- Zr6PtAl2 (P-62m): TASK calculated bandgap 0.00 eV
- cubic YPo (Fm3̄m, cubic): HSE06 cell volume per atom 31.3 Å³/atom [experiment: volume = 30.53 Å³/atom (diffraction)]
- trigonal Gd₂CN₂O₂ (P3̄m1, trigonal), (0001) plane strained biaxially by +1.5%, remaining dimensions unchanged: HSE06+BSE (remark: doubtful) Eb (lowest direct exciton) 0.700 eV, refractive index at 589 nm including excitonic effects 2.045
- monoclinic VPt₂S₆ (C2/m, monoclinic), using the Pt₂TaS₆ cell parameters: r2SCAN-L magnetic moment 0.11 Bohr magnetons per atom
- tetragonal Co₂CaAsP (I4mm, tetragonal): r²SCAN density of states N(E) averaged over approximately EF ± 0.2 eV 0.462 states/eV per atom, near-EF spin polarization 21.59 %, maximum local spin moment 0.727 Bohr magnetons
- rhombohedral CsClF₆ (R3̄, rhombohedral): LDA ΔHf -1.51 eV atom⁻¹
- cubic CmO₂ (Fm3̄m, cubic), -1.5% (111) biaxial strain: HSE06 maximum local spin moment 6.049 Bohr magnetons
- YTaPb (P4/nmm): PBEsol ΔHf -0.19 eV atom⁻¹
- hexagonal Ag₃Ca₃AsP₂ (P6̄, hexagonal): r²SCAN ΔHf -0.88 eV atom⁻¹
- tetragonal ordered SrTa₀.₅Nb₀.₅NO₂ (P4bm, tetragonal): HSE06 cell volume per atom 13.3 Å³/atom
- tetragonal ZnSeO₄ (I4₁/a, tetragonal), -0.75% uniaxial strain parallel to [100]: r2SCAN+D4 calculated bandgap 2.83 eV
- RhCo2CuAl4 (R-3m): PBEsol cell volume per atom 12.2 Å³/atom